Arsenic on the niobium site in A15 Nb3Te (dopant: As, 8.33%) was studied in DFT-PBEsol, where its density of electronic states g(E) within roughly 0.4 eV on either side of the Fermi level equals 0.605 states/eV per atom.
Within rev-vdW-DF2, a neutral nickel-site vacancy in ordered Hf0.5Zr0.5Ni2 (F-43m) (24-atom supercell, referenced to the pure elements) (remark: doubtful: it includes the strain energy of another functional's geometry) is found to have a formation enthalpy of 2.47 eV.
TaW2Mo (Immm) was studied in DFT-PBEsol (remark: without LO-TO splitting), where its top zone-centre optical mode equals 252 cm-1.
Within DFT-PBEsol, the Mn-Co-Ni compound Mn3Co5Ni2 (P4mm) (remark: not the ground state) is found to have a density of electronic states g(E) within roughly 0.4 eV on either side of the Fermi level of 1.395 states/eV per atom, a spin polarization near the Fermi level of -4.17 %, a shear modulus (VRH average) of 132.2 GPa, a VRH-averaged elastic modulus E of 334.6 GPa, a C11 of 440.5 GPa and a C12 of 58.49 GPa.
Within DFT-r2SCAN, Au3VSe4 (P-43m) is found to have a lattice parameter a of 6.013 Å.
The (110) face of Ti-V-Cr-Mn compound TiVCrMn (P4mm) (thickness t = 8.2 Å) was studied in DFT-r2SCAN (remark: doubtful: the cells may be in different spin or electronic states, so their differences needn't come from the stated change), where its WF equals 4.67 eV.
Ni4SnGeS8 (F-43m) was studied in DFT-PBEsol, where its volume per atom equals 17.0 Å3/atom.
Ba2MgS2I2 (I4/mmm) was studied in N12, where its compression modulus equals 32 GPa.
CsK2At3 (P-3m1) was studied in DFT-PBEsol, where its θD from the mean sound velocity equals 91.32 K.
Lead on the zinc site in chalcopyrite-type ZnSiP2 (1 of 8 replaced) was studied in DD-RSH-CAM (remark: doubtful), where its computed widest DOS gap near the Fermi level EF equals 0.462 eV and its net spin magnetization integrated over the cell equals 0.000 Bohr magnetons. In the lab, undoped ZnSiP2 (I-42d) shows a band gap of 2.07 eV (experimental pseudodirect gap quoted from Landolt-Börnstein).
The (100) surface of LaZrSi (P4/nmm) (4.3 Å film) was studied in DFT-HSE06, where its WF equals 2.63 eV.
the manganese palladium oxide MnPd2O6 (P-31m) was studied in optB86b-vdW+U, where its largest on-site spin moment equals 3.114 Bohr magnetons.
Within AM05, the (100) face of Co-Pt-Ni-Al compound Co2PtNi3Al6 (P2/m) (thickness t = 6.1 Å) is found to have a magnetic moment per atom of 0.00 μB/atom.
Within r2SCAN+D3(BJ), Te4AsP3S2 (Cm) is found to have a heat of formation of 0.05 eV atom⁻¹.
The (0001) face of gold indium antimonide Au7In6Sb2 (P-3m1) (thickness t = 18.7 Å) was studied in SOGGA, where its computed energy gap equals 0.00 eV.
Within r2SCAN+rVV10+SOC, the Ta-Pt-Pd compound Ta2PtPd4 (C2/m) is found to have a density of electronic states g(E) within roughly 0.2 eV on either side of the Fermi level of 0.485 states/eV per atom.
Within r2SCAN+D3(BJ)+SOC, Sc2PAs (R-3m) is found to have a density of electronic states g(E) within roughly 0.2 eV on either side of the Fermi level of 0.111 states/eV per atom.
Within DFT (LDA), bismuth on the silicon site in Ti5Ge2Si (Fmmm) (1 of 4 replaced) (remark: doubtful: it includes the strain energy of another functional's geometry) is found to have an energy of substitution of 0.98 eV.
Within WC, a (10-10)-cut slab of Mo-Pd compound MoPd5 (thickness ≈ 8 Å, indexed as {11-20} in the underlying hexagonal cell, Ag substituted for the outermost Pd) is found to have a WF of 4.33 eV.
the Ni-Cu compound Ni3Cu5 (Cmmm) was studied in WC (remark: doubtful: it includes the strain energy of another functional's geometry), where its heat of formation equals 0.04 eV atom⁻¹.
Bismuth on the sulfur site (site 5 of 6) in mercury zinc sulfide HgZn5S6 (P3m1) (1 of 24 replaced) was studied in DFT-r2SCAN, where its lattice parameter a equals 3.875 Å, its lattice parameter c equals 19.33 Å, its ⟨dNN⟩ (dopant site, 4-fold coordination) equals 2.609 Å and its relative change in mean atomic volume equals 1.980 %.
the Eu-Zn-Cu-Ga compound EuZnCuGa2 (I2_12_12_1) was studied in PET-OMat-S (machine-learned potential), where its compression modulus equals 62 GPa.
A (10-10)-cut slab of vanadium molybdenum silicide VMoSi (film thickness ~12 Å, plane indexed on the ordered lattice, Zr replacing the outermost V atoms) was studied in DFT-HSE06, where its density of electronic states g(E) within roughly 0.2 eV on either side of the Fermi level equals 0.379 states/eV per atom.
Within DFT-HSE06, the (010) face of ordered Sr0.5Ca0.5Ga (Amm2) (thickness t = 8.2 Å) (remark: doubtful: it includes the strain energy of another functional's geometry) is found to have a surface energy γ of 0.66 J m⁻².